Computed values

According to PBEsol, CsIF6 (R-3m) has a formation energy of -2.0 eV per atom.

At the SevenNet-0 (machine-learned potential) level, InYRbCsO4 (P2/m) shows an incompressibility of 78 GPa.

According to r2SCAN, RbNaTeCl6 (P312) (-1.2% uniaxial strain along [1-100]) has a softest optical mode frequency at q = 0 (negative if unstable) of 20.83 1/cm, an average electronic part of the relative permittivity of 2.767 and a direction-averaged n(0) of 1.663.

According to GFN1-xTB (tight binding), cubic BAs (F-43m) (+1.6% uniaxial strain along [110], other dimensions held) has a computed minimum vertical band gap of 3.303 eV. In experiments on unstrained BAs (zinc blende, F-43m), the smallest direct gap is 4.12 eV (300 K, spectroscopic ellipsometry).

At the r2SCAN level, Ba3GeN (Pm-3m) shows a computed energy gap of 0.0 eV.

At the MACE-MPA-0 (machine-learned potential) level, PtNiCu2 (P4/mmm) (remark: without LO-TO splitting) shows a highest phonon wavenumber at q = 0 (without LO–TO splitting) of 225 1/cm.

According to HSE06, HgZn6S6Se (R3m) has a formation energy of -0.8 eV per atom.

At the PBEsol level, NiNbHf (Ima2) shows a softest optical mode frequency at q = 0 (negative if unstable) of 101.4 1/cm, an electron-phonon coupling constant λ of 0.602 and an electron mean free path λ (300 K) of 2.354 nm.

At the PET-OMat-S (machine-learned potential) level, Ni6Zn2N (Fm-3m) (remark: without LO-TO splitting) shows a highest phonon wavenumber at q = 0 (without LO–TO splitting) of 601 1/cm.

At the PBEsol level, ordered Sc0.875Ga0.125N (Cmmm) (remark: without LO-TO splitting) shows a highest phonon wavenumber at q = 0 (without LO–TO splitting) of 647 1/cm.

According to HSE06, NbWC (P3m1) has a computed energy gap of 0.0 eV.

According to PBEsol, ordered Cd0.6Hg0.4Se (I-4m2) (uniaxial strain ε = +2% along [100]) has a strain energy of 1.458 meV atom⁻¹ and a stress along the uniaxial loading direction (positive for tension) of 0.834 GPa.

At the r2SCAN level, WCu5 (P-62m) shows a ρ of 11.34 g/cm3, a mean nearest-neighbour (NN) spacing of 2.569 Å, an a of 4.461 Å, a unit cell dimension c of 4.263 Å and an average distance from the Cu site to its 12 nearest neighbors of 2.586 Å.

At the PBEsol level, TiCdCu2S2Se2 (C2) shows a volume of 21 Å³ per atom.

At the SevenNet-0 (machine-learned potential) level, Heusler AlCo2Ta (uniaxial strain ε = -0.75% along [110]) shows a strain energy of -0.307 meV atom⁻¹ and a stress along the uniaxial loading direction (positive for tension) of 0.435 GPa.

At the PBEsol level, TaCuGaAl (Pmmm) shows a Poisson's ratio (Voigt–Reuss–Hill average) of 0.263, a polycrystalline longitudinal elastic wave velocity v_l of 5.319 km/s, a transverse elastic wave velocity in the polycrystal of 3.017 km/s and a Debye temperature Θ_D from the average sound velocity of 410.2 K.

According to EV93, ZnBaO2 (P3_121) (uniaxial ε_[0001] = -3.6%, ε_⊥ = 0) has an average electronic part of the relative permittivity of 3.985, a direction-averaged n(0) of 1.996 and a birefringence (n_e − n_o) of 0.001.

At the r²SCAN+rVV10 level, NiCoP (P4/nmm) (remark: doubtful: the average over energy may be far from the value at the Fermi level itself, and can even change the other way) shows a density of states within about 0.4 eV of the Fermi energy of 0.325 states/eV per atom.

According to PET-MAD-S 1.6 (machine-learned potential), ordered ZrSi0.25Ge1.75 (Cm) has an arithmetic mean of the Voigt and Reuss shear moduli of 70.48 GPa, an E_Hill of 172.7 GPa, a max. Γ phonon freq. (computed cell) of 260.0 1/cm, a formation energy referenced to the Cmcm phases of ZrSi2 and ZrGe2 of 7.078 meV atom⁻¹, a Poisson's ratio (Voigt–Reuss–Hill average) of 0.225 and a polycrystalline longitudinal elastic wave velocity v_l of 5.380 km/s.

According to r²SCAN+D3(BJ), Y3TaS7 (Cmcm) has a computed minimum vertical band gap of 1.103 eV.

At the HSE06 level, ZnRuSr2O6 (C2/m) shows a magnetization M of 0.2 Bohr magnetons per atom.

According to HSE06, MoZr2N (Immm) has a softest optical mode frequency at q = 0 (negative if unstable) of 131.0 1/cm.

At the LAK level, GaMgLi2 (Fm-3m) shows a density of states within about 0.2 eV of the Fermi energy of 0.275 states/eV per atom and an average v_F of 10.40 10⁵ m/s.

At the PET-OMAD-S (machine-learned potential) level, HfTiC2 (Pmmn) shows a formation energy of -0.9 eV per atom.